HfSn₃S₃Se₅ (P3m1, No. 156) by r2SCAN+rVV10 -> formation energy -0.79 eV/atom
PdSe (palladium(II) selenide) (P4₂/mmc, No. 131), at p = 1.5 GPa by LDA -> theoretical band gap 0.00 eV; vs measured: PdSe (B34, P42/m): band gap = 0.2 eV (polycrystal, thermal gap, n-type)
Sr₂MnO₂Cl₂ (I4/mmm, No. 139), uniaxial [001] strain of -0.8% by PBEsol -> density of states within about 0.2 eV of the Fermi level 0.323 states/eV per atom, spin polarisation near the Fermi level -71.88 %, largest spin moment on one atom 3.486 μB, energy relative to the unstrained cell 0.253 meV/atom, uniaxial stress, positive in tension -0.559 GPa
Mg5ZnS3Se3 (R3) by OFR2 -> formation energy -1.29 eV/atom
CaBi2SnO6 (R3) by HSE12 -> mean electron effective mass 0.77 m_e
Sc₂O₃ (scandium oxide) (Pbcn, No. 60), with the lattice vectors of In₂O₃ by PBEsol -> static dielectric constant 45.6; vs measured: unstrained Sc2O3 (Ia-3): static permittivity = 14
KHS (potassium hydrosulfide) (P2₁/m, No. 11), +1.2% (001) biaxial strain by r2SCAN -> longest distance from H to its first shell of neighbours 1.345 Å, strain normal to the (001) plane -0.395 %
Ge₂TiF₈ (C2/m, No. 12) by rVV10 (remark: doubtful) -> mean electron effective mass 5.47 m_e
Hf-Cu-Al compound HfCu₄Al₃ (P4/mmm, No. 123), with the lattice vectors of HfIr₄Al₃ by LDA -> density of states within about 0.2 eV of the Fermi level 0.302 states/eV per atom
Mg-Cu-Al compound MgCuAl (Cmcm, No. 63) by EAM (force field) -> bulk modulus 73 GPa
ordered Co₂Si₀.₅Ge₀.₅ (Imma, No. 74) by HSE06 (remark: doubtful) -> volume 12.9 Å³/atom
Al5P2As2Sb (R3m), at 6 GPa by PBEsol -> volume 21.4 Å³/atom